Simulation summary

Q: What does HSE06 give for Fe5Co2Ni in R3m ((0001) biaxial strain, ε_∥ = +3.6%, ε_⊥ = 0)?
A: The calculated band gap is 0.00 eV.

Q: What does HSE06 give for CaGa2S4 in I422?
A: The calculated band gap is 3.77 eV.
Experimentally, CaGa2S4 (orthorhombic, Fddd) has a band gap of 4.2 eV.

Q: What does LDA give for Y3Zn2Ga in P-3m1 ((0001) in-plane biaxial strain of +1.6%)?
A: The calculated band gap is 0.00 eV.

Task: estimate the HISS result for La2Pt8NiPd in P-6m2.
Answer: calculated band gap 0.00 eV

Task: estimate the LDA result for Pb3Au2Zn2P4 in P-3m1.
Answer: calculated band gap 0.00 eV

Task: estimate the MS-B86bl result for LiScPb2O6 in R3 (on the lattice of LiTiPb2O6).
Answer: calculated band gap 1.32 eV

Task: estimate the HSEsol result for β-CuCNS in R3m (-3% biaxial strain in the (10-10) plane, other dimensions held).
Answer: calculated band gap 3.25 eV
Experimentally, CuCNS (β, R3m) has an optical gap of 3.6 eV (p-type, absorption edge at 345 nm, diffuse reflectance).

Q: What does r2SCAN give for BaCoZnAl in R3m ((11-20) in-plane biaxial strain of +3%)?
A: The calculated band gap is 0.00 eV.

Task: estimate the HSE06+D3(BJ) result for Nb2CSTe in P3m1.
Answer: calculated band gap 0.00 eV

Q: What does HSE06 give for SrTiH4 in R-3m?
A: The calculated band gap is 0.00 eV.

Q: What does HSE06 give for CdTiSi2O7 in C2?
A: The calculated band gap is 4.63 eV.

Q: What does PBEsol+DMFT give for LaCuO3 in R-3c (under uniaxial strain of +2% in the [11-20] direction, other dimensions fixed)?
A: The calculated band gap is 0.00 eV.

Q: What does HSE12s give for Sc6IrCo5 in Cmmm ([001] axis strained uniaxially by +3%)?
A: The calculated band gap is 0.00 eV.

Task: estimate the HSEsol result for RuCo2Ni2Al5 in R3m.
Answer: calculated band gap 0.00 eV

Task: estimate the GW (G₀W₀@PBE) result for hexagonal ZnTe in P6_3mc.
Answer: calculated band gap 2.28 eV
In the lab, ZnTe (P63mc) shows a band gap of 2.3 eV (nanostructure, micro-photoluminescence of single nanowires at room temperature).

Q: What does HISS give for Sc3Co2Zn in P4/mmm?
A: The calculated band gap is 0.00 eV.

Task: estimate the HSEsol result for Lu3NbO7 in Pnma.
Answer: calculated band gap 4.53 eV
Measurements on Lu3NbO7 (alloy, Fm-3m) find a band gap of 3.8 eV (absorption edge in optical transmission).

Task: estimate the LDA result for Na4AlGaF10 in C2/m (+1.8% [100]/[010] shear strain).
Answer: calculated band gap 5.57 eV

Q: What does HSE06 give for Li2PtH6 in Fm-3m ([110] axis strained uniaxially by +1%)?
A: The calculated band gap is 3.85 eV.

Task: estimate the B3LYP result for Cd4HgZnS6 in P3m1.
Answer: calculated band gap 2.04 eV

Task: estimate the HSE06 result for MoCr3Al2C2 in P3m1 ((10-10) in-plane biaxial strain of +1%).
Answer: calculated band gap 0.00 eV

Task: estimate the HSE06+D3 result for AsS2 in C2/m.
Answer: calculated band gap 1.52 eV

Task: estimate the PBEsol result for Ti3RuCoCu in P4mm.
Answer: calculated band gap 0.00 eV

Q: What does r2SCAN give for Pb2Ca2SbBiSe in I4mm?
A: The calculated band gap is 0.67 eV.